| formula | symmetry | case | method | remark | result | experiment |
|---|---|---|---|---|---|---|
| ordered Ba0.5Sr0.5Si2 | C222_1, orthorhombic | - | DFT-r2SCAN | - | theoretical band gap E_g 0.00 eV | - |
| ZnSiN2 | R3m | at 15 GPa | PBE0 | - | theoretical minimum direct energy gap 3.199 eV | - |
| BSi2As | I-42d, tetragonal | - | DFT-r2SCAN | - | volume 16.2 Å3/atom | - |
| BaSi2 | P6_3mc, hexagonal | - | SOGGA | - | volume 25.4 Å3/atom | BaSi2 (P-3m1): volume = 25.20 Å³/atom (diffraction) |
| Au2BaSiS3Se | P1, triclinic | - | DFT-PBEsol | - | average electron effective mass 0.30 m_e | - |
| MoTaN2 | P321, trigonal | - | DFT-r2SCAN | - | heat of formation -0.83 eV per atom | - |
| Ti2N2O | Cmc2_1, orthorhombic | - | DFT-r2SCAN | without LO-TO splitting | highest Γ-point phonon frequency 879 1/cm | - |
| CaYNi2As2 | P-3m1 | - | PET-OMat-S (machine-learned potential) | without LO-TO splitting | highest Γ-point phonon frequency 261 1/cm | - |
| 3R-ZrCl2 | R3m | - | rev-vdW-DF2 | - | volume 21.1 Å3/atom | volume = 21.33 Å³/atom (diffraction) |
| NiRuNbW | P-1, triclinic | - | DFT-PBEsol | - | volume 14.1 Å3/atom | - |
| TaBiO4 | C2, monoclinic | - | DFT-HSE06 | - | onset energy of strong light absorption (abs. coeff. 10/μm) 4.686 eV; reflectance R at λ = 589 nm 13.64 %; refractive index n (λ = 589 nm) 2.171; absorption index k at 589 nm 0.000; refractive index n (λ = 193 nm) 2.337; absorption index k at 193 nm 1.189 | - |
| V2TaTiGe2 | P4mm, tetragonal | - | DFT-HSE06 | - | C33 386.5 GPa; C44 74.57 GPa; VRH Poisson's ratio 0.331 | - |
| ZnCoHf | Cmcm, orthorhombic | - | DFT-HSE06 | - | average DOS within approximately ±0.2 eV of the Fermi level 0.355 states/eV per atom; shear modulus (VRH average) 76.52 GPa; Hill-averaged Young's modulus 197.2 GPa; VRH Poisson's ratio 0.289; longitudinal sound speed in the polycrystalline material 4.793 km/s; speed of sound (shear waves, polycrystal) 2.612 km/s | - |
| BiCdCs | P4/nmm, tetragonal | +1.8% shear deformation between [100] and [001] | DFT-PBEsol | - | average DOS within approximately ±0.2 eV of the Fermi level 0.132 states/eV per atom; E_strain 0.171 meV/atom; shear stress τ 0.090 GPa | - |
| Mo4Ti3Ta | Pmmm, orthorhombic | - | DFT-PBEsol | without LO-TO splitting | highest Γ-point phonon frequency 257 1/cm | - |
| Ti2Ru3Ga | P4/mmm | - | DFT-HSE06 | - | lowest q = 0 optical phonon frequency ν_opt (minus sign if imaginary) 119.2 1/cm | - |
| Li2Ga2Se3Te | C2 | - | DFT-PBEsol | - | theoretical minimum direct energy gap 1.957 eV | - |
| InGaAl3P5 | Imm2 | - | r2SCAN+D3(BJ)-ATM | - | ε(0) 10.4 | - |
| Os7Re | P-6m2, hexagonal | - | DFT-r2SCAN | - | theoretical band gap E_g 0.00 eV | - |
| ordered Al1.5Ga0.5O3 | Cm, monoclinic | - | DFT-r2SCAN | - | theoretical band gap E_g 4.73 eV | Al1.5Ga0.5O3 (alloy, R-3c): band gap = 7.88 eV (film, XPS energy-loss onset) |
| TiSiO4 | Cmmm, orthorhombic | - | DFT-r2SCAN | - | heat of formation -3.04 eV per atom | - |
| VZr2C3 | P4/mmm, tetragonal | - | PBEsol+DMFT | - | largest local d moment surviving at long times in the paramagnet 0.197 Bohr magnetons; max. instantaneous d moment 1.766 Bohr magnetons; QP mass enhancement 1.169 | - |
| Sn3FeTi2 | Cmmm, orthorhombic | - | DFT-r2SCAN | not the ground state; doubtful; without LO-TO splitting | highest Γ-point phonon frequency 286 1/cm | - |
| BaCsCO3F | P-6m2, hexagonal | - | EV93 | - | average electron effective mass 0.58 m_e | - |